rocksalt ScN, +3.6% (001) biaxial strain, out-of-plane dimension fixed by r2SCANh => calculated minimum direct band gap 2.054 eV [experimental value: unstrained ScN (rock-salt, Fm-3m): smallest direct gap = 2.1 eV]
stishovite (SiO2) (P42/mnm) by r2SCAN => calculated minimum direct band gap 5.949 eV [experimental value: optical gap = 8.75 eV (single crystal, 290 K, optical absorption threshold)]
ZrSi4C5 (R3m) by PBE => calculated minimum direct band gap 0.766 eV
CdZnSSe (Pmm2), +1.6% biaxial strain in the (001) plane by GW (G₀W₀@PBE) => calculated minimum direct band gap 1.623 eV [experimental value: Cd0.5Zn0.5S0.5Se0.5 (wurtzite, P63mc): band gap = 2.45 eV (film, 300 K, optical transmission)]
cubic BaSnO3 (Pm-3m) by PBE => calculated minimum direct band gap 0.916 eV [experimental value: smallest direct gap = 3.5 eV (cubic perovskite, approximate)]
TiGeSi2O8 (Immm), (100) biaxial strain, ε = -1% by PBEsol => calculated minimum direct band gap 1.592 eV
Sr2HfSnO6 (I4/m), (001) biaxial strain, ε = -2% by PBEsol => calculated minimum direct band gap 4.487 eV
B2NAs (P-6m2), at the lattice parameters of B2NP by rev-vdW-DF2 => calculated minimum direct band gap 0.304 eV
Tl3GeF7 (P4/mbm), (001) biaxial strain, ε = -1.6% by SCAN => calculated minimum direct band gap 3.863 eV
InAlSb2 (P-4m2) by HSE06@PBE => calculated minimum direct band gap 1.347 eV
Th2N2BrCl (P21/m) by PBE0 => calculated minimum direct band gap 4.655 eV
ZrSnS4, two-dimensional crystal by GLLB-SC => calculated minimum direct band gap 1.860 eV
In2Ga6TeSe7 (P3m1), applied [1-100]–[0001] shear of +1.8% by PBE+D3(BJ) => calculated minimum direct band gap 0.397 eV
HfZrO4 (I-4m2) by HSE06@PBE => calculated minimum direct band gap 6.296 eV
InS (Pnnm) by TPSS (remark: doubtful: it relaxed to a cell whose proportions differ from the given one's by over 8%) => calculated minimum direct band gap 1.577 eV [experimental value: smallest direct gap = 2.45 eV (single crystal, 290 K, electroreflectance)]
CsCdN3O6 (R3) by GW (G₀W₀@PBE) => calculated minimum direct band gap 5.109 eV
ordered In0.5Ga0.5Te (P-6m2) by HSE03 => calculated minimum direct band gap 0.787 eV
Ga2AlAs3 (P3m1) by GW (G₀W₀@PBE) => calculated minimum direct band gap 1.515 eV
SnO, two-dimensional crystal by PBEsol => calculated minimum direct band gap 3.048 eV
TiBr2, two-dimensional crystal, uniaxially strained by -1.2% along a shortest lattice vector by HSE06 => calculated minimum direct band gap 0.952 eV
Y3NbO7 (Cmmm), at 5 GPa by r2SCAN => calculated minimum direct band gap 3.249 eV
B1 RbBr by HSE06@PBE => calculated minimum direct band gap 5.382 eV [experimental value: band gap = 7.4 eV (rocksalt)]
RbKPtI6 (F-43m), [111] axis strained uniaxially by -0.75% by HSE06@PBE => calculated minimum direct band gap 0.962 eV
CaPb2Sn3O9 (P4mm) by WC => calculated minimum direct band gap 2.017 eV
demicheleite-(Br) (BiSBr) (Pnma), +2% biaxial strain in the (010) plane, other dimensions held by PBE+D3(BJ) => calculated minimum direct band gap 1.996 eV [experimental value: BiSBr (Pnma): smallest direct gap = 2.25 eV (nanostructure, optical absorption)]
ordered Ge0.5Si0.5O2 (C2), [001] axis strained uniaxially by -3% by PBE+D3 => calculated minimum direct band gap 4.120 eV
zinc-blende GaAs (F-43m) by r2SCAN => calculated minimum direct band gap 0.960 eV [experimental value: band gap = 1.35 eV (ZnS type, 298 K)]
ordered In0.75Al0.25As (Cm) by PBE0 => calculated minimum direct band gap 1.622 eV
CdZn5O6 (Cm), -4.5% (010) biaxial strain, out-of-plane dimension fixed by PBE => calculated minimum direct band gap 0.511 eV
Ge2Sb2SeTe4 (Cm) by HSEsol (remark: doubtful: the gap is so narrow that the bands may be crossed or inverted) => calculated minimum direct band gap 0.105 eV [experimental value: Ge2Sb2SeTe4 (alloy, R-3m): band gap = 0.59 eV (film, FTIR reflectance and ellipsometry)]
Ba2ScTaO6 (P4/mmm), [100] axis strained uniaxially by +1% by PBE => calculated minimum direct band gap 1.288 eV [experimental value: unstrained Ba2ScTaO6 (Fm-3m): band gap = 4.66 eV (powder, diffuse reflectance)]
HfZrSi2O8 (I-4) by HSE06@PBE => calculated minimum direct band gap 6.610 eV